First-principles data

We ran DFT (PBEsol) on Fe2Lu (Fd-3m, no. 227) and found that its total magnetic moment per atom is 0.9 μB per atom. Experiment gives it a saturation moment per atom of 0.95 μB (lower end of the range 2.85-3.00 quoted from two earlier measurements).
When D019 Ti3Sn (P63/mmc) (at 6 GPa) is calculated with DFT (PBEsol), the mean atomic volume is 17 Å3/atom.
When Ga3In3Se5Te (Cm, no. 8) is calculated with PET-OMAD-S+D3(BJ) (machine-learned potential), the formation energy is -0.4 eV atom⁻¹.
When Ge2Si (Imm2) is calculated with DFT (PBE), the calculated direct band gap is 0.680 eV.
We ran RPBE on NbS3Se2Ta2Te3W (P3m1, no. 156) and found that its electronic density of states near the Fermi level (within about 0.4 eV) is 0.615 states/eV per atom.
When HgLiMgPd (F-43m, no. 216) is calculated with PET-OMat-S (machine-learned potential), the mean atomic volume is 17 Å3/atom.
When C15 ZrV2 (Fd-3m) (+2.4% biaxial strain in the (001) plane) is calculated with MACE-MPA-0 (machine-learned potential) (remark: without LO-TO splitting), the ω_max(Γ) is 141 1/cm.
We ran PBE+D3(BJ) on NaBBr4 (Cmcm) (remark: doubtful: it relaxed to a cell whose proportions differ from the given one's by over 8%) and found that its mean atomic volume is 29 Å3/atom.
We ran DFT (r2SCAN) on Ba2Bi2O5 (P21/c, no. 14) and found that its average electron effective mass is 0.59 m0.
We ran DFT (PBE) on InSc3O6 (Pm) and found that its average electron effective mass is 0.53 m0.
When Si2W (P6/mmm, no. 191) is calculated with DFT (PBEsol), the calculated bandgap is 0.0 eV. In experiments on Si2W (hexagonal, P6222), the band gap is 0.4 eV (film, from temperature dependence of resistivity, resistivity versus temperature).
When a 2D form of GeSSe (on the lattice of SnSSe) is calculated with DFT (PBE), the calculated bandgap is 0.4 eV.
We ran PET-MAD-S 1.6 (machine-learned potential) on F2MoO4Sn (Pmmm, no. 47) (at 6 GPa) and found that its mean atomic volume is 15 Å3/atom.
We ran PET-OMat-S (machine-learned potential) on Cs2MnCuI6 (P-3m1) and found that its mean atomic volume is 40 Å3/atom.
We ran PBE+D3(BJ) on Ga6N5P (P-6m2, no. 187) and found that its ρ_calc is 4.276 g/cm^3, its mean nearest-neighbour distance is 1.937 angstrom, its unit-cell parameter a is 3.355 angstrom and its mean distance between the gallium site and the 3 closest atoms is 1.937 angstrom.
We ran DFT (r2SCAN) on wurtzite SeZn (P63mc, no. 186) (+2% biaxial strain in the (0001) plane) and found that its calculated direct band gap is 1.883 eV. As measured, unstrained SeZn (wurtzite, P63mc) has a band gap of 2.8 eV.
We ran DFT (PBE) on Cu4In3Sn (Pmm2, no. 25) and found that its calculated bandgap is 0.0 eV.
When GeS2 (Pa-3, no. 205) is calculated with r²SCAN+D3(BJ), the mean atomic volume is 18 Å3/atom. Measurements on GeS2 (I-42d) find a volume of 22.88 Å³/atom (diffraction).
We ran DFT (PBE) on PdSeTe (C2/m, no. 12) (-0.75% uniaxial strain along [010]) and found that its unit-cell parameter a is 12.04 angstrom, its unit-cell edge length b is 3.924 angstrom, its c is 6.882 angstrom, its ρ_calc is 7.623 g/cm^3, its mean nearest-neighbour distance is 2.609 angstrom and its shortest Pd–X distance (X in the first shell) is 2.568 angstrom.
We ran WC on CoFeGa2 (P4/mmm, no. 123) (-3.6% uniaxial strain along [110]) and found that its electronic density of states near the Fermi level (within about 0.2 eV) is 0.736 states/eV per atom, its Fermi-surface average of vF is 2.685 10⁵ m/s, its spin polarization around the Fermi energy is -49.88 % and its maximum spin magnetic moment on a single atom is 0.476 Bohr magnetons.
When a sheet of WReS4 (+1% uniaxial strain along a shortest lattice vector) is calculated with DFT (PBEsol), the calculated bandgap is 0.0 eV.
When cerussite (CO3Pb) (Pnma, no. 62) is calculated with DFT (PBE), the unit-cell parameter a is 6.283 angstrom, the unit-cell edge length b is 5.237 angstrom, the c is 8.568 angstrom, the ρ_calc is 6.296 g/cm^3, the mean nearest-neighbour distance is 1.563 angstrom and the shortest Pb–X distance (X in the first shell) is 2.607 angstrom. Experimentally, it has a = 6.147, b = 5.183, c = 8.499 Å (diffraction, on the paper's own axes) and a density of 6.6 g/cm³ (cerussite, average for mineral).
We ran PBE+D3(BJ) on hcp Ag (P63/mmc) and found that its mean atomic volume is 17 Å3/atom. Measurements on it find a volume of 17.81 Å³/atom (diffraction).
When CaAl2 (P6/mmm) (started as P6/mmm) is calculated with rSCAN (remark: doubtful: it includes the strain energy of another functional's geometry), the formation energy is -0.3 eV atom⁻¹. In experiments on CaAl2 (Fd-3m), the formation enthalpy is -100 kJ/mol.